Calculated properties

Formula & Space group & Theory & V/N [Å^3/atom] & experiment \\
\hline
C2H3InO5 & I-42d & r2SCAN+rVV10 & 10.6 & volume = 10.66 Å³/atom (298 K, diffraction) \\